First-principles data

With r2SCAN, we obtain for cubic CdCu4In [F-43m] a density of states within about 0.2 eV of the Fermi level of 0.386 states/eV per atom. With r2SCAN, we obtain for MoCu3RuNi3 [Cm] a density of 9.762 g/cm³, a mean distance to the nearest neighbour of 2.492 Å, a lattice constant a of 8.997 Å, a lattice constant b of 5.148 Å, a lattice constant c of 8.282 Å and a β of the conventional cell of 90.53 °. Calculations on monoclinic WSeS [C2/m] (55% unlike-species pairs, C2/m ordering) with BEEF-vdW (remark: doubtful: it includes the strain energy of another functional's geometry) yield a formation energy of -0.64 eV per atom. With PET-OMat-S (machine-learned potential), we obtain for trigonal SrTiV2O8 [P-3m1] (+2.4% isotropic strain within the (11-20) plane) a volume of 15.7 Å³ per atom. Calculations on tetragonal Mg3BN3 [P4/mmm] (-1% isotropic strain within the (001) plane) with HSE06 yield a strain normal to the (001) plane of 0.360 %. Calculations on As2S2Se [Immm] with revTPSS yield a computed band gap of 0.00 eV. When As2S2Se (amorphous) is measured, the optical gap is 1.79 eV (298 K, photon energy where absorption coefficient is about 8 cm-1, optical transmission). Calculations on Sn4Zn2Se5Te [P3m1] with r2SCAN yield a computed smallest direct gap of 0.663 eV. Calculations on orthorhombic In2AlAsSb2 [F222] (+1% axial strain in the [001] direction) with r2SCAN yield a longest distance from In to its first shell of neighbours of 3.140 Å and a mean transverse strain of -0.240 %. With PBEsol, we obtain for tetragonal Ti8MoWCo6 [I4/mmm] a volume of 13.3 Å³ per atom. With r²SCAN+rVV10, we obtain for C3I3N3 [R-3c] (at 3 GPa) (remark: doubtful) a hole mass (harmonic mean over directions) of 1.836 m_e. With evGW0@PBEsol, we obtain for triclinic C10H4Cl2N2S [P-1] (pressurized to 6 GPa) a computed smallest direct gap of 2.461 eV. Calculations on orthorhombic AuSbS2 [Pnma] with LDA yield a computed band gap of 0.62 eV. With r2SCAN, we obtain for hexagonal LiICl2 [P63/mmc] a computed smallest direct gap of 1.042 eV. With r2SCAN, we obtain for tetragonal SbSO [I4/mmm] a lattice constant a of 3.817 Å, a lattice constant c of 14.30 Å, a density of 5.414 g/cm³, a mean distance to the nearest neighbour of 2.196 Å, a shortest distance from Sb to its first shell of neighbours of 2.271 Å and a longest distance from Sb to its first shell of neighbours of 2.271 Å. With PBEsol, we obtain for monoclinic CaCoRuGe2 [C2] a volume of 16.8 Å³ per atom. Calculations on tetragonal In4GaAs5 [I-4] with PET-OMat-S (machine-learned potential) yield a lowest optical phonon at the zone centre (negative if imaginary) of 61.14 cm⁻¹. With PBEsol, we obtain for HfZr3O8 [C222] a volume of 14.1 Å³ per atom. With r²SCAN+SOC, we obtain for hexagonal ZrPo [P63/mmc] a mean Fermi velocity of 1.699 10⁵ m/s. Calculations on monoclinic Pb2Hg2SSe3 [Cm] with PBEsol yield a volume of 25.5 Å³ per atom. Calculations on α-Sr2CrO4 [I4/mmm] (spins 120° spiral) with BLYP yield a computed band gap of 0.00 eV. When Sr2CrO4 (I4/mmm) is measured, the band gap is 0.3 eV (film, in-plane optical conductivity). With PET-OMat-S (machine-learned potential), we obtain for NpPt2 [Fd-3m] a formation energy of -0.62 eV per atom. With PBEsol+DMFT, we obtain for monoclinic Co3Cu3Sn2 [Pm] a largest lasting moment of a d shell in the paramagnet of 0.332 μB, a largest instantaneous moment of a d shell of 1.411 μB and a mass enhancement of the quasiparticles of 1.561. Calculations on monoclinic Y2ScAlO6 [C2/m] with SevenNet-0+D3(BJ) (machine-learned potential) yield a formation energy of -3.51 eV per atom. Calculations on Ta3Nb5N8 [P-6m2] (P-6m2 order with 19% unlike pairs) with LDA (remark: doubtful: it includes the strain energy of another functional's geometry) yield an energy relative to the P3m1 order of -0.553 meV/atom. Calculations on orthorhombic BaAgNaSe2 [Cmme] (keeping the BaAgCuSe2 lattice) with PBEsol yield a mean electron effective mass of 0.16 electron masses. Calculations on monoclinic K3Rb3H4Cl2 [C2] with HSE06 yield a volume of 28.8 Å³ per atom. Calculations on Fe3Al [Fm-3m] (-2% biaxial strain in the (111) plane) with PBEsol+DMFT yield a largest lasting moment of a d shell in the paramagnet of 2.158 μB and a largest instantaneous moment of a d shell of 2.502 μB. Calculations on tetragonal EuOI [P4/nmm] with rVV10 yield a volume of 25.1 Å³ per atom. In experiments on it, the volume is 24.41 Å³/atom (diffraction). Calculations on tetragonal CaMgNiGa2 [P4/mmm] with PET-OMat-S (machine-learned potential) yield a shear modulus (Hill average) of 25.48 GPa, a Young's modulus (Hill average) of 66.51 GPa, an elastic constant C11 of 154.5 GPa, an elastic constant C12 of 24.76 GPa, an elastic constant C13 of 6.65 GPa and an elastic constant C33 of 131.4 GPa. With r²SCAN+rVV10, we obtain for tetragonal Ba6ZnAu [I4/mmm] a density of states within about 0.2 eV of the Fermi level of 1.069 states/eV per atom. Calculations on trigonal AgLi2LaBi2 [P-3m1] with PBEsol yield a volume of 23.2 Å³ per atom. With r2SCAN, we obtain for tetragonal BeCN2 [I-42d] (+0.75% isotropic strain within the (001) plane) a hole mass (harmonic mean over directions) of 1.791 m_e, an energy relative to the unstrained cell of 0.210 meV/atom and a mean in-plane stress, positive in tension of 0.917 GPa.